We ran r²SCAN+SOC on the (110) surface of ScZrZn2 (P4/mmm) (6.9 Å film) and found that its WF is 3.88 eV.
We ran r²SCAN+SOC on rocksalt InSe and found that its near-Fermi-level density of states (DOS, window half-width ≈ 0.4 eV) is 0.422 states/eV per atom.
When a (010) slab of Bi2In2Ba2P (#12) (4.3 Å thick film) is calculated with DFT (PBEsol), the WF is 3.37 eV.
When AlGa2As3 (#5) is calculated with hybrid DFT (HSE06), the theoretical band gap is 1.73 eV.
We ran DFT (r2SCAN) on IrNb (#123) and found that its mean atomic volume is 15.8 Å3/atom. In experiments on it, the volume is 15.68 Å³/atom (diffraction).
When a neutral vacancy on the Zn sublattice (4-fold site) in Ga5Zn3Sr2 (#115) (30-atom supercell) is calculated with DFT-LDA, the near-Fermi-level density of states (DOS, window half-width ≈ 0.4 eV) is 0.343 states/eV per atom.
When Sr2OPo (#129) is calculated with DFT (PBEsol), the theoretical band gap is 1.69 eV.
We ran hybrid DFT (HSE06) on a (11-20) slab of ZrScPSe (#160) (9.2 Å thick film) and found that its near-Fermi-level density of states (DOS, window half-width ≈ 0.2 eV) is 0.410 states/eV per atom.
We ran DFT (r2SCAN) on FeMn3C4 (#25) and found that its mean atomic volume is 10.0 Å3/atom.
We ran DFT (PBEsol) on a neutral vacancy on the Na sublattice in NaPSe3 (#2) (pure-element reservoirs, 30-atom supercell) and found that its defect formation enthalpy ΔHf is 2.80 eV.
When the neutral Li self-interstitial in LiF (32-atom supercell) is calculated with HSE06@PBE, the theoretical maximum gap around the Fermi energy is 8.808 eV, the theoretical ε(lowest unoccupied) − ε(highest occupied) is 2.089 eV, the total magnetization of the cell is 1 μ_B and the maximum atom-resolved spin moment is 0.067 μ_B. In experiments on undoped LiF (Fm-3m), the band gap is 13.6 eV (direct).
When the (0001) surface of Sc4Co2Cu (R-3m) (14.1 Å film) is calculated with r²SCAN+rVV10, the surface energy γ is 1.27 J/m².
When the (100) surface of Al3AsSb2 (I-4m2) (10.6 Å film) is calculated with DFT (PBEsol), the E_vac − E_CBM is 4.50 eV.
When In5S7 (C2/m) is calculated with DFT (PBEsol), the lowest zone-center optical phonon frequency (negative if imaginary) is 16.99 cm^-1.
When ZnCa4Sr3 (#123) is calculated with DFT-LDA, the theoretical band gap is 0.00 eV.
When a (100) slab of In3Zr2Sc (#65) (8.8 Å thick film) is calculated with DFT (PBEsol), the surface energy γ is 1.30 J/m².
When Cu at the Pt position (10-fold site) in Pt7ZrGe2 (#69) (1-in-21 replacement) is calculated with SevenNet-l3i5 (machine-learned potential), the energy of substitution is 0.49 eV.
When a slab model of the (11-20) surface of BiSnNi (~8 Å thick, indexed on the ordered crystal's axes, outermost Sn replaced by In) is calculated with optPBE-vdW, the theoretical band gap is 0.00 eV.
When a slab model of the (100) surface of Zn2Ge3O8 (~10 Å thick, indexed on the ordered crystal's axes, outermost Zn replaced by Mg) is calculated with DFT (r2SCAN), the ionisation energy is 5.45 eV.
We ran DFT (PBEsol) on ZnSrBa2 (#99) (remark: without LO-TO splitting) and found that its top zone-centre optical mode is 110 cm^-1.
We ran r²SCAN+D3(BJ) on the neutral N interstitial in Zn5Au6Mg (#12) (pure-element reservoirs, 24-atom supercell) and found that its defect formation enthalpy ΔHf is 2.13 eV.
We ran DFT (r2SCAN) on PtTe (#194) and found that its length of lattice vector a is 4.239 Å, its cell length c is 5.630 Å, its density ρ is 12.23 g/cc, its mean NN distance is 2.819 Å and its minimum distance between any two atoms is 2.815 Å. As measured, it has a = 4.138, c = 5.461 Å (NiAs type).
We ran DFT (r2SCAN) on AgCuZn2 (I-4m2) and found that its near-Fermi-level density of states (DOS, window half-width ≈ 0.4 eV) is 0.206 states/eV per atom.
When a neutral Se interstitial in Pt2Se3 (C2/m) (30-atom cell, Se-rich) is calculated with r²SCAN+rVV10 (remark: doubtful: it includes the strain energy of another functional's geometry), the defect formation enthalpy ΔHf is 2.35 eV.
We ran DFT (r2SCAN) on Sn4MgTe5 (#166) and found that its length of lattice vector a is 4.458 Å, its cell length c is 54.49 Å, its density ρ is 6.040 g/cc, its mean NN distance is 3.130 Å and its minimum distance between any two atoms is 3.037 Å.
When ordered AuAsSe0.75S0.25 (#1) is calculated with r²SCAN+D3(BJ) (remark: doubtful: the cell and its end members may not have kept one structure), the ΔE_mix vs. Pca21 AuAsS and Pca21 AuAsSe is -1.057 meV atom⁻¹.
We ran DFT-LDA on a neutral Co-on-Sn antisite (next to 2 Ag, 1 Au, 3 Co and 3 Sn) in Co2AuAgSn4 (P2/m) (32-atom cell, from the pure elements) (remark: doubtful: it includes the strain energy of another functional's geometry) and found that its defect formation enthalpy ΔHf is 2.50 eV.
We ran hybrid DFT (HSE06) on Al2MgSe4 (#121) and found that its formation energy per atom is -1.13 eV per atom.
When Sn4CuPd2 (#166) is calculated with vdW-DF3-opt1 (remark: doubtful: it includes the strain energy of another functional's geometry), the formation energy per atom is -0.31 eV per atom.
When Pt2RhTi3 (#123) is calculated with DFT (r2SCAN), the near-Fermi-level density of states (DOS, window half-width ≈ 0.4 eV) is 1.002 states/eV per atom, the VRH shear modulus G is 69.41 GPa, the Hill-averaged Young's modulus is 187.5 GPa, the elastic stiffness coefficient c11 is 302.1 GPa, the elastic stiffness coefficient c12 is 146.1 GPa and the elastic stiffness coefficient c13 is 163.2 GPa.
When Zn12In (I4/mmm) is calculated with DFT (r2SCAN), the near-Fermi-level density of states (DOS, window half-width ≈ 0.4 eV) is 0.295 states/eV per atom.
When As at the Ge position (site 2 of 3) in Ta3Ti3Ge4 (#5) (1-in-12 replacement) is calculated with DFT (r2SCAN), the near-Fermi-level density of states (DOS, window half-width ≈ 0.4 eV) is 0.354 states/eV per atom.